DFT results

When IrAs3 (space group Im-3) is calculated with OFR2, the V/N is 19.1 Å^3/atom. Measurements on it find a volume of 18.97 Å³/atom (diffraction).

We ran r2SCAN on rock salt GdN and found that its V/N is 15.4 Å^3/atom. In the lab, GdN (Fm-3m) shows a volume of 15.62 Å³/atom (diffraction).

When hexagonal ReB2 (space group P63/mmc) is calculated with r2SCANh, the V/N is 9.0 Å^3/atom. In the lab, it shows a volume of 9.08 Å³/atom (diffraction).

We ran r2SCAN+D3 on face-centered cubic Pb and found that its V/N is 30.5 Å^3/atom. Experiment gives Pb (Fm-3m) a volume of 30.32 Å³/atom (diffraction).

When MnP-type PtGe is calculated with r2SCAN0, the V/N is 16.0 Å^3/atom. Experiment gives it a volume of 16.08 Å³/atom (diffraction).

We ran HSE06 on Pb5S2I6 (space group C2/m, No. 12) and found that its V/N is 37.8 Å^3/atom. Experiment gives it a volume of 35.26 Å³/atom (diffraction).

We ran LAK on alpha-Cr2O3 and found that its V/N is 9.9 Å^3/atom. In experiments on it, the volume is 9.64 Å³/atom (diffraction).

We ran RPBE on rock salt CdO and found that its V/N is 14.0 Å^3/atom. Measurements on it find a volume of 12.94 Å³/atom (diffraction).

We ran rVV10 on In6S7 (space group P21/m) and found that its V/N is 24.2 Å^3/atom. Measurements on it find a volume of 22.86 Å³/atom (diffraction).

When RbBO2 (space group R-3c, No. 167) is calculated with HSE06, the V/N is 16.6 Å^3/atom. In experiments on RbBO2 (R-3c), the volume is 16.12 Å³/atom (293 K, diffraction).

We ran B3LYP on Ba9SrTi10O30 (space group P4, No. 75) and found that its V/N is 13.5 Å^3/atom.

We ran LDA on Th3P4-type Hf3N4 and found that its V/N is 10.2 Å^3/atom. In the lab, it shows a volume of 10.75 Å³/atom (diffraction).

When Ba5In4Te4S7 (space group Imm2, No. 44) is calculated with HSEsol, the V/N is 30.9 Å^3/atom. Measurements on it find a volume of 31.43 Å³/atom (293 K, diffraction).

We ran optB86b-vdW on olivine-type Cd2GeO4 and found that its V/N is 13.9 Å^3/atom. In experiments on it, the volume is 13.54 Å³/atom (diffraction).

We ran PBE0 on B3 AlP and found that its V/N is 20.5 Å^3/atom.

We ran r2SCAN on Sr(NO3)2 (space group Pa-3, No. 205) and found that its V/N is 13.0 Å^3/atom. Measurements on Sr(NO3)2 (Pa-3) find a volume of 13.09 Å³/atom (diffraction).

We ran r2SCAN on Sr2Bi2O5 (space group Pnma, No. 62) and found that its V/N is 18.9 Å^3/atom.

When Na2In2GeS6 (space group Cc, No. 9) is calculated with MS2, the V/N is 25.6 Å^3/atom. Experimentally, it has a volume of 25.07 Å³/atom (293 K, diffraction).

When In2BP3O12 (space group P6_3/m, No. 176) is calculated with PBE+D3, the V/N is 12.8 Å^3/atom. In experiments on In2BP3O12 (P63/m), the volume is 12.42 Å³/atom (293 K, diffraction).

When skutterudite IrSb3 is calculated with r2SCAN-L, the V/N is 25.6 Å^3/atom. Experiment gives it a volume of 24.76 Å³/atom (diffraction).

We ran r2SCAN+D4 on Pb7Bi4Se13 (space group C2/m) and found that its V/N is 29.4 Å^3/atom. As measured, it has a volume of 28.80 Å³/atom (300 K, diffraction).

When Hg3AsS4Br (space group P6_3mc, No. 186) is calculated with PBEsol, the V/N is 24.7 Å^3/atom.

We ran RPBE on Pr3Ga3Ge2O10S3 (space group P-62c, No. 190) and found that its V/N is 16.6 Å^3/atom.

We ran revPBE on B2 HfRu (space group Pm-3m, No. 221) and found that its V/N is 17.4 Å^3/atom. Experiment gives HfRu (Pm-3m) a volume of 16.90 Å³/atom (diffraction).

We ran BLYP on AlSb and found that its V/N is 31.5 Å^3/atom. In experiments on it, the volume is 28.86 Å³/atom (diffraction).

We ran OFR2 on β-NbPt3 and found that its V/N is 15.5 Å^3/atom. As measured, it has a volume of 15.35 Å³/atom (diffraction).

We ran r2SCAN on SnP2S6 (space group R3, No. 146) and found that its V/N is 24.0 Å^3/atom.

When tetragonal BiOI (space group P4/nmm, No. 129) is calculated with LAK, the V/N is 26.7 Å^3/atom. Measurements on it find a volume of 24.16 Å³/atom (diffraction).

We ran r2SCANh on GaP and found that its V/N is 20.2 Å^3/atom. When GaP (F-43m) is measured, the volume is 20.24 Å³/atom (diffraction).

When SrMg3SiN4 (space group I41/a) is calculated with PBE+D3, the V/N is 12.4 Å^3/atom. Experimentally, it has a volume of 12.40 Å³/atom (293 K, diffraction).

We ran MS2 on WTe2 (space group Pmn21) and found that its V/N is 27.0 Å^3/atom.

We ran MS2 on Cs2CuCl4 (space group Pnma, No. 62) and found that its V/N is 33.5 Å^3/atom. In experiments on Cs2CuCl4 (Pnma), the volume is 32.88 Å³/atom (diffraction).